First-principles data

Nb3RuC2N2 (P3m1) was studied in HSE, where its atomic volume equals 10.7 A^3/atom.

Within HSE, Ba2HgSbBi (Cmc21) ((001) plane strained biaxially by -0.75%) is found to have a theoretical direct gap E_g,dir of 0.260 eV.

Within PET-MAD-S 1.6 (machine-learned potential), ordered Nb0.5Ta1.5C (C2/m) is found to have a Hill shear modulus of 103.5 GPa, a polycrystalline Young's modulus (Hill) of 271.7 GPa, a Poisson's ratio (Hill) of 0.312, a polycrystalline longitudinal elastic wave velocity v_l of 5.371 km/s, a S-wave velocity of the polycrystalline material of 2.806 km/s and a Θ_D (elastic) of 388.8 K.

Within HSE, Mn4AuC2As (P-6m2) (remark: doubtful) is found to have a bulk modulus K of 88 GPa.

Within WC, CsBrF2 (R-3m) (remark: doubtful) is found to have a m_h* (harmonic average over directions) of 3.558 m_e.

C15 Co2Nb (Fd-3m) (-3.6% [111] uniaxial strain) was studied in LDA (remark: doubtful: the average over energy may be far from the value at the Fermi level itself, and can even change the other way), where its DOS within ~0.2 eV of E_F equals 1.566 states/eV per atom.

ZnGaAsS (R3m) (+0.8% biaxial strain in the (0001) plane) was studied in MS0, where its theoretical VBM–CBM gap equals 1.32 eV.

CrCo12Sn3 (P4/mmm) was studied in r²SCAN, where its DOS within ~0.4 eV of E_F equals 0.905 states/eV per atom, its spin polarization P close to the Fermi level equals -35.41 % and its largest local magnetic moment (spin contribution) equals 1.602 μB.

C18H10O4 (P-1) was studied in r2SCAN+D3(BJ), where its ΔH_f equals -0.24 eV/atom.

Within GGA-PBEsol, Ga2Al2N3As (P3m1) is found to have a DOS within ~0.2 eV of E_F of 0.160 states/eV per atom.

Within SOGGA11, Ga3Al2P4As (R3m) is found to have a theoretical VBM–CBM gap of 0.72 eV.

VTi3B4 (Cm) (+1.5% [100] uniaxial strain) was studied in r²SCAN, where its longest V bond length in the first coordination shell equals 2.500 Å and its average transverse strain equals -0.265 %.

ordered Ga0.875Al0.125Se (P3m1) was studied in r2SCAN+D3(BJ), where its cell length a equals 3.752 Å, its lattice parameter c equals 32.27 Å, its calculated density equals 4.841 g cm⁻³ and its average nearest-neighbor distance equals 2.445 Å.

Within GGA-PBEsol, Ni2In-type CaH2 (P63/mmc) (started as P63/mmc) is found to have a theoretical direct gap E_g,dir of 2.069 eV.

Within r2SCAN+SOC, NiAs-type titanium monoselenide is found to have an atomic volume of 17.1 A^3/atom. In the lab, it shows a volume of 17.06 Å³/atom (diffraction).

Within HISS, ErZrCo2 (Fm-3m) (+3% biaxial strain in the (110) plane) is found to have a theoretical VBM–CBM gap of 0.00 eV.